Simulation summary

Calculations on InGaO₃ (Pnma) with MACE-MPA-0 (machine-learned potential) yield a formation energy from the elements of -1.81 eV atom⁻¹. Calculations on Ba2NiB6O12 (R-3) with PBE+U yield a total magnetic moment per atom of 0.10 μ_B/atom. With PET-OMat-S (machine-learned potential), we obtain for In2AlN3 (P3m1) an elastic stiffness coefficient c44 of 54.85 GPa, a ν_VRH of 0.292, a Vickers hardness predicted by an empirical model of 9.917 GPa, a polycrystalline P-wave velocity of 6.202 km/s, a polycrystalline transverse sound velocity of 3.359 km/s and a Debye temperature Θ_D from the average sound velocity of 460.9 K. With r2SCAN+D3(BJ), we obtain for NaBiS₂ (sodium bismuth disulfide) (P4/mmm) a formation energy from the elements of -0.88 eV atom⁻¹. Calculations on TaC (tantalum monocarbide) (P3m1) (at a pressure of 4 GPa) with rev-vdW-DF2 yield a near-Fermi-level density of states (DOS, window half-width ≈ 0.4 eV) of 0.400 states/eV per atom. With PBEsol, we obtain for B₈N₇P (Pm) a cell parameter a of 4.591 Å, a b of 2.634 Å, a unit cell dimension c of 8.794 Å, a ρ of 3.418 g cm⁻³, a nearest-neighbor distance averaged over all atoms of 1.581 Å and an interaxial angle β in the conventional cell of 100.1 °. With PBEsol, we obtain for ordered Sn₀.₂₅Ge₀.₇₅Te (R3̄m) (+1.6% biaxial strain parallel to (101̄0)) a (101̄0) out-of-plane strain of -1.126 %. Calculations on CaLaBi2O6 (Fm-3m) with MACE-MPA-0 (machine-learned potential) yield a bulk modulus B_0 of 102 GPa. With PBE, we obtain for ZnS (zinc(II) sulfide) (R3m) ([112̄0]–[0001] shear strain: +3%) an average electron effective mass of 0.17 mₑ. When unstrained ZnS (phase not stated) is measured, the electron mass is 0.28 m_e (300 K). With PET-OMat-S (machine-learned potential), we obtain for a two-dimensional structure of TaSn₃Se₈ (strained +1% along both in-plane axes) a ΔE vs. the undeformed cell of 1.813 meV per atom and a mean in-plane stress (σ_xx + σ_yy)/2 (negative in compression) of 0.655 N/m. With MACE-MPA-0 (machine-learned potential), we obtain for 1T-palladium ditelluride (+1% axial strain in the [11̄00] direction) a V/N of 25.5 Å^3/atom. In the lab, unstrained PdTe2 (P-3m1) shows a volume of 23.90 Å³/atom (113 K, diffraction). With PBEsol, we obtain for ordered Mg₀.₅Zn₀.₅SnO₃ (R3) (+2.4% biaxial strain parallel to (0001)) a calculated minimum vertical band gap of 1.805 eV. With rSCAN, we obtain for LiRhAl₂ (Fm3̄m) a near-Fermi-level density of states (DOS, window half-width ≈ 0.2 eV) of 0.351 states/eV per atom and a ⟨v_F⟩ of 8.508 10⁵ m/s. With PBE0@PBE, we obtain for a two-dimensional structure of Ga₃Te₂Se (strained +1.5% along both in-plane axes) a calculated minimum vertical band gap of 2.650 eV. With r2SCAN, we obtain for Ba3GeTe4 (Pm-3m) (remark: doubtful: it includes the strain energy of another functional's geometry) a formation energy from the elements of -1.39 eV atom⁻¹. Calculations on TiNbAlC (P6̄m2) with LDA yield a formation energy from the elements of -0.70 eV atom⁻¹. With PBEsol, we obtain for Si₂CGe (R3m) a near-Fermi-level density of states (DOS, window half-width ≈ 0.2 eV) of 0.219 states/eV per atom. With r2SCAN, we obtain for CuGaS2 (P3m1) (+2% biaxial strain in the (10-10) plane, other dimensions held) (remark: doubtful: the average over energy may be far from the value at the Fermi level itself, and can even change the other way) a near-Fermi-level density of states (DOS, window half-width ≈ 0.2 eV) of 0.120 states/eV per atom. With r2SCAN+D3(BJ), we obtain for InLi₂F₃ (Immm) (at a pressure of 4.5 GPa) a V/N of 11.2 Å^3/atom. With rSCAN, we obtain for full-Heusler Co₂MnGa a total magnetic moment per atom of 1.11 μ_B/atom. In the lab, Co2MnGa (Fm-3m) shows a saturation moment per atom of 1 μB (cubic Heusler). Calculations on ZnSnO₃ (zinc tin trioxide) (R3c) (-1.2% biaxial strain parallel to (0001)) with PBE yield a V/N of 11.6 Å^3/atom. With PBEsol, we obtain for rock-salt chromium mononitride (Fm3̄m) (remark: not the ground state) a total magnetic moment per atom of 0.87 μ_B/atom. Calculations on hcp niobium metal (P6₃/mmc) with LDA yield a near-Fermi-level density of states (DOS, window half-width ≈ 0.2 eV) of 1.301 states/eV per atom and a ⟨v_F⟩ of 5.225 10⁵ m/s. With PET-OMAD-S (machine-learned potential), we obtain for Al₂Sn (I4/mmm) (remark: doubtful: it relaxed to a cell whose proportions differ from the given one's by over 8%) a V/N of 19.9 Å^3/atom.